Computed values

formula, space group, method, remark, atomic volume [Å3/atom], observed
hexagonal ZrNbN2, "P-6m2, hexagonal", PET-MAD-S 1.6 (machine-learned potential), -, 11, -
monoclinic Cd4SSe3, "Cm, monoclinic", PET-OMAD-S (machine-learned potential), -, 27, -
cubic Cd4SeS3, "P-43m, cubic", WC, -, 25, -
HfMoN2, P-6m2, DFT-PBE, -, 13, -
GaP, -, DFT-PBE, -, 21, volume 20.24 Å³/atom (diffraction)
tetragonal SnIn3, "I4/mmm, tetragonal", DFT-r2SCAN, -, 27, -
LiNbO3-type SnMnO3, -, PET-OMat-S (machine-learned potential), not the ground state, 12, SnMnO3 (R-3): volume 12.02 Å³/atom (diffraction)
AgLi, R-3m, PET-OMat-S (machine-learned potential), -, 16, AgLi (Pm-3m): volume 15.90 Å³/atom (diffraction)
K2TlBi3S6, C2/m, DFT-r2SCAN, -, 27, -
Sr2ZrTiO6, I4/m, SevenNet-0+D3(BJ) (machine-learned potential), -, 13, -
monoclinic Al3In3AsP5, "Cm, monoclinic", PET-OMAD-S (machine-learned potential), -, 23, -
Mo2N, R-3m, DFT (LDA), -, 12, Mo2N (I41/amd): volume 11.76 Å³/atom (diffraction)
monoclinic PdSeS, "P21/c, monoclinic", DFT-PBEsol, -, 20, -
tetragonal rutile SnO2, -, DFT-PBEsol, -, 12, volume 11.92 Å³/atom (diffraction)
NiCu2, Immm, PET-OMat-S (machine-learned potential), -, 11, -
HfTi3O8, Pm, DFT-PBEsol, -, 17, -
TiGe2O6, C222, rigid-ion Morse (force field), -, 18, -
tetragonal SnTiZrSiO8, "I-4m2, tetragonal", rigid-ion Morse (force field), -, 12, -
orthorhombic AlNbTa2CN3, "Pmm2, orthorhombic", DFT-r2SCAN, -, 10, -
orthorhombic CdPbSe2, "Pmn21, orthorhombic", DFT-PBEsol, -, 26, -
orthorhombic Ga3InP2As2, "Fmm2, orthorhombic", DFT-PBEsol, -, 23, -
hexagonal SnSi, "P63mc, hexagonal", DFT-PBEsol, -, 27, -
Ca4MgPb3Ge4, P-43m, DFT-r2SCAN, -, 29, -
ScIn2N3, Cc, DFT-PBE, -, 16, -